Calculated properties

DFT (PBE) run on tetragonal BaCuNiAs2 (I-4m2, #119), (100) face, 6.3 Å thick film finished: mean nearest-neighbour distance = 2.546 Å, film thickness t from the outermost nuclear positions = 4.688 Å, minimum distance between any two atoms = 2.292 Å
DFT (PBEsol) run on orthorhombic CaBr2 finished: orientationally averaged electronic relative permittivity εr,∞ = 3.315, long-wavelength index of refraction (isotropic average) = 1.821
PW91 run on ZrTiTe4, sheet finished: DOS within ~0.4 eV of EF = 0.427 states/eV per atom
DFT (PBEsol) run on AuGaAl (I-4m2), Si substituting for Ga, under +4.5% of biaxial strain in the (001) plane, 1 in 8 finished: substitution energy E_sub = 0.41 eV
PBE+D3(BJ) run on SnSSe (P3m1), neutral F interstitial, 24-atom cell, from the pure elements finished: energy of formation = -1.44 eV
r2SCAN meta-GGA run on bcc W finished: mean atomic volume = 15.9 Å³/atom [expt.: volume = 15.85 Å³/atom (298 K, diffraction)]
DFT (PBE) run on monoclinic Fe2CoNi (Cm, #8), (010) face, 3.8 Å thick film finished: DOS within ~0.2 eV of EF = 1.107 states/eV per atom, spin polarization ratio near the Fermi energy = -68.51 %, maximum spin magnetic moment on a single atom = 2.856 μ_B
MACE-MPA-0 (machine-learned potential) run on orthorhombic TiMoSi4 (F222, #22) finished: mean atomic volume = 13.7 Å³/atom
r2SCAN meta-GGA run on Mg5Se2Te3 (C2/m), (100) surface, 13.7 Å film finished: ionization potential (IP) = 5.42 eV
DFT (PBE) run on orthorhombic LaCo2Ni2Zn (Ama2, #40) finished: computed energy band gap = 0.00 eV
DFT (PBE) run on high-temperature tetragonal NbPO5 finished: a-axis length = 6.481 Å, length of lattice vector c = 4.193 Å, mass density = 3.845 g/cm3, mean nearest-neighbour distance = 1.603 Å, mean nearest-neighbour distance of Nb = 1.760 Å
rev-vdW-DF2 run on 1T-CrTe2, sheet, 2L finished: net magnetic moment μ = 0.82 Bohr magnetons per atom
r2SCAN+SOC run on orthorhombic TaMo (Cmmm, #65), neutral missing Mo atom (V_Mo), 32-site supercell, μ_Ta at the Ta-rich limit (remark: doubtful: it includes the strain energy of another functional's geometry) finished: energy of formation = 3.63 eV
PET-MAD-S 1.6 (machine-learned potential) run on monoclinic TiWGa6 (C2/m, #12) finished: formation energy per atom = -0.17 eV atom⁻¹
DFT (PBEsol) run on L10 NiPd (P4/mmm), (110) surface, 9.4 Å film finished: computed energy band gap = 0.00 eV
PET-MAD-S 1.6 (machine-learned potential) run on D022 TaPd3, (100) face, 3.9 Å thick film finished: surface formation energy = 2.06 J/m2